With DFT-PBE, we obtain for Ca2VPtO6 (C2/m, #12) a computed band gap of 0.00 eV. Calculations on Cd2SeTe (P-4m2) with Stillinger-Weber (force field) yield a volume per atom of 30.7 Å^3/atom. Calculations on Sr2PtO2S2 (Imm2, #44) (under uniaxial strain of +1% in the [001] direction, other dimensions fixed) with DFT-PBE yield a mean NN distance of 2.292 Å, a shortest O–X distance (X in the first shell) of 2.055 Å and a longest O–X distance (X = first-shell neighbor) of 2.106 Å. With DFT-PBE, we obtain for tetragonal SiS2 (I-42d) (+1.6% biaxial strain in the (001) plane) a unit cell dimension a of 5.730 Å, a length of lattice vector c of 8.584 Å, a mass per unit volume of 2.173 g/cc, a mean NN distance of 2.154 Å, a shortest S–X distance (X in the first shell) of 2.154 Å and a longest S–X distance (X = first-shell neighbor) of 2.154 Å. In experiments on unstrained SiS2 (I-42d), a = 5.42, c = 8.718 Å (X-ray diffraction). In experiments on unstrained SiS2 (orthorhombic, Ibam), the density is 2.04 g/cm³.